Computed values

DFT (LDA) run on Mg2Cd3SeTe4 (space group R3m, No. 160), (11-20) facet, 6.8 Å film finished: CBM depth below vacuum = 3.89 eV
MACE-MPA-0 (machine-learned potential) run on Ge4STe3 (space group Cm, No. 8), neutral point defect O_i, 32-atom cell, from the pure elements finished: formation enthalpy = -1.24 eV
r2SCAN-L run on LaPt4Ag (space group F-43m, No. 216), point defect Cd_Ag, 1 in 4 finished: electronic DOS in a window of about ±0.4 eV centered on the Fermi energy = 0.561 states/eV per atom
HISS+SOC run on La2CrO6 (space group C2/c, No. 15), (0 0 1) facet, 8.0 Å film (remark: doubtful: it includes the strain energy of another functional's geometry) finished: γ_surf = 0.68 J m⁻²
vdW-DF3-opt2 run on InSb3STe5 (space group Cm) (remark: doubtful: the gap is so narrow that the bands may be inverted) finished: reciprocal of the direction-averaged inverse hole effective mass = 0.256 m₀
DFT-PBEsol run on Al2InAs3 (space group Cmc2_1, No. 36) finished: longitudinal wave speed cL in a polycrystal = 5.004 km s⁻¹, transverse sound velocity vt of the polycrystalline aggregate = 2.753 km s⁻¹, elastic Debye temperature θD = 315.0 K
DFT-r2SCAN run on Fe4SiGe3 (space group R3) finished: magnetic moment = 0.79 Bohr magnetons per atom
DFT-HSE06 run on Sc4AgIn2Ga (space group R-3m, No. 166) (remark: doubtful: it includes the strain energy of another functional's geometry) finished: enthalpy of formation = -0.48 eV/atom
DFT (LDA) run on CuIn2PSe2 (space group I-4m2, No. 119) finished: calculated Eg = 0.00 eV
N12 run on TiTaMo3 (space group Fmm2, No. 42) finished: calculated Eg = 0.00 eV
DFT-PBEsol run on Rb3OI (space group P63/mmc), (11-20) surface, 11.6 Å film finished: γ_surf = 0.12 J m⁻²
r2SCAN+rVV10 run on AgAlSe2 (space group P-4m2, No. 115) finished: calculated max. energy gap near EF = 1.306 eV, calculated ε(lowest unoccupied) − ε(highest occupied) = 1.306 eV; vs lab value: AgAlSe2 (I-42d): band gap = 2.55 eV
vdW-DF-cx run on Pb3Cd3S4Se2 (space group Cm, No. 8), point defect In_Cd (next to 4 S), 1 in 9 (remark: doubtful: it includes the strain energy of another functional's geometry) finished: substitution energy E_sub = 0.53 eV
SG4 run on LaIr4Ge6, (001) film, about 9 Å thick (on the ordered crystal's own axes) finished: electronic DOS in a window of about ±0.2 eV centered on the Fermi energy = 0.413 states/eV per atom
DFT-PBEsol run on ScCo4Au (space group F-43m, No. 216) finished: cell volume per atom = 12.9 Å^3/atom
SOGGA run on NiTaO4 (space group I4_1md, No. 109), (1 1 0) facet, 7.0 Å film finished: largest local spin magnetic moment μ_spin = 0.776 μ_B
r2SCAN+D3(BJ) run on Hf3S3Se2Te (space group R3, No. 146), sheet, 1 layer finished: ionization potential = 5.72 eV
DFT-PBEsol run on TaNb5Co7 (space group R3m, No. 160) finished: enthalpy of formation = -0.23 eV/atom
DFT-r2SCAN run on Ti4Zr2C5 (space group R-3m, No. 166), neutral point defect Ti_i, 33-atom cell, from the pure elements finished: formation enthalpy = 1.96 eV
DFT-PBEsol run on Sr2InSn (space group Fm-3m, No. 225), (1 1 0) facet, 5.6 Å film finished: electron work function = 2.80 eV
DFT-HSE06 run on MnBiS2Br (space group C2/m), (100) surface, 18.7 Å film (remark: not the ground state) finished: ionization potential = 4.99 eV
DFT-HSE06 run on GeSi11 (space group C222, No. 21), point defect Sb_Ge, 1 in 4 finished: calculated max. energy gap near EF = 1.016 eV, calculated ε(lowest unoccupied) − ε(highest occupied) = 0.000 eV
DFT-HSE06 run on Sc7CBr12 (space group R3) (remark: doubtful: the cells may differ in a second way, such as a distortion that only some of them made, so their differences needn't come from the stated change) finished: electronic DOS in a window of about ±0.4 eV centered on the Fermi energy = 0.300 states/eV per atom
DFT-HSE06 run on InGa3As3Sb (space group P3m1, No. 156), point defect Ge_As (next to 3 Ga and 1 In), 1 in 12 finished: calculated max. energy gap near EF = 0.244 eV, calculated ε(lowest unoccupied) − ε(highest occupied) = 0.000 eV
PET-OMat-S (machine-learned potential) run on GeGa2O4 (space group Ama2, No. 40), point defect Cd_Ga, 1 in 12 finished: substitution energy E_sub = 2.15 eV
DFT-PBEsol run on Ba2PbSrO4 (space group Cmmm, No. 65) finished: enthalpy of formation = -2.24 eV/atom
DFT-r2SCAN run on CsLaSTe (space group R3m, No. 160), (11-20) facet, 6.7 Å film finished: ionization potential = 4.01 eV
SCAN+rVV10 run on MgCoGe (space group P4/nmm, No. 129) (remark: doubtful: it includes the strain energy of another functional's geometry) finished: enthalpy of formation = -0.30 eV/atom
optB88-vdW run on Au2AgIn2Sn (space group P-4m2, No. 115), point defect Zn_Au, 1 in 8 finished: electronic DOS in a window of about ±0.4 eV centered on the Fermi energy = 0.351 states/eV per atom
DFT (LDA) run on Ga2PBi (space group I-42d), neutral P-on-Bi antisite, 32-atom cell, from the pure elements (remark: doubtful: it includes the strain energy of another functional's geometry) finished: formation enthalpy = -0.19 eV
r2SCAN+D3(BJ) run on Li2PdBr6 (space group P-31m, No. 162), neutral point defect H_i, 27-atom cell, from the pure elements (remark: doubtful) finished: formation enthalpy = 0.25 eV
DFT-HSE06 run on Ca4Zn2Cd2As3P (space group Pm, No. 6) finished: calculated Eg = 1.13 eV